Benchmark for Sc (Fm-3m)

Volume: lab: 23.41 Å³/atom (diffraction) | calculated: SCAN 24.8 Å³/atom; revPBE 25.39 Å³/atom; PBE+SOC 24.7 Å³/atom; MACE-MPA-0 (machine-learned potential) 24.72 Å³/atom; r2SCAN 25.16 Å³/atom; r²SCAN+rVV10 24.89 Å³/atom; AM05 23.78 Å³/atom; WC 23.57 Å³/atom; LDA 22.36 Å³/atom; CHGNet 0.3.0 (machine-learned potential) 24.65 Å³/atom; PET-OMAD-S (machine-learned potential) 23.56 Å³/atom; PET-OMat-S (machine-learned potential) 24.66 Å³/atom; PBE 24.71 Å³/atom; PBEsol 23.58 Å³/atom
Lattice constant a: lab: 4.541 Å (diffraction) | calculated: PBE 4.617 Å; PBEsol 4.552 Å; r2SCAN 4.648 Å